First-principles data

[DFT-HSE06] Ca5Ir3O12 [P-62m, hexagonal], C_{O} center (4-fold site), 1 out of 24: DOS within ~0.4 eV of EF = 0.251 states/eV per atom
[DFT-PBEsol] Hg2Mo2O7 [P-1, triclinic], W_{Mo} center (site 1 of 2), 1 out of 8 (remark: doubtful: two programs disagree under PBEsol): substitution energy E_sub = -0.76 eV
[DFT-HSE06] Ga2Te5 [I4/m, tetragonal], Mo_{Te} center (4-fold site), 1 out of 20: theoretical maximum bandgap in the neighbourhood of the Fermi energy = 1.529 eV, theoretical E_gap (HOMO-LUMO) = 1.529 eV, net spin magnetic moment per cell = 4 μB, largest local spin magnetic moment μ_spin = 3.282 μB [observed: Ga2Te5 (I4/m): smallest direct gap = 1.36 eV (film, optical absorption corrected for scattering)]
[DFT-PBEsol] BiCu3Sn2 [P63/mmc, hexagonal], Ge_{Sn} center, 1 out of 12: DOS within ~0.4 eV of EF = 0.393 states/eV per atom
[r2SCAN+SOC] AlAuNiZr [P-6m2, hexagonal], neutral V_{Zr} center (8-fold site), 32-atom simulation cell, with respect to the elemental phases (remark: doubtful: it includes the strain energy of another functional's geometry): E_f = 3.37 eV
[DFT-HSE06] CdSe6Zn5 [C222, orthorhombic], Ga_{Zn} center (site 1 of 3), 1 out of 10 (remark: doubtful: it includes the strain energy of another functional's geometry): substitution energy E_sub = 1.61 eV
[r2SCAN+SOC] Ta4W2Mo3 [P-3m1]: DOS within ~0.4 eV of EF = 0.597 states/eV per atom
[revTPSS] Al3Ru2 [I4/mmm, tetragonal], In_{Ru} center, 1 out of 10 (remark: doubtful: it includes the strain energy of another functional's geometry): substitution energy E_sub = 2.48 eV
[MS-PBEl] In6Mg6Sr [C2/m, monoclinic], neutral In_{i} center, 26-atom simulation cell, with respect to the elemental phases (remark: doubtful: it includes the strain energy of another functional's geometry): E_f = 0.84 eV
[DFT (LDA)] AlAs2B(100) slab [P-4m2, tetragonal], film 5.5 angstroms in thickness (remark: doubtful): work function = 5.20 eV
[DFT-r2SCAN] CrRh3(311) slab [Pm-3m, cubic], film 5.6 angstroms in thickness (remark: doubtful): DOS within ~0.2 eV of EF = 1.195 states/eV per atom, spin polarisation of the electronic states near the Fermi level = 31.66 %, largest local spin magnetic moment μ_spin = 3.413 μB
[DFT-r2SCAN] Al3Au8La3 [P-1, triclinic]: DOS within ~0.4 eV of EF = 0.483 states/eV per atom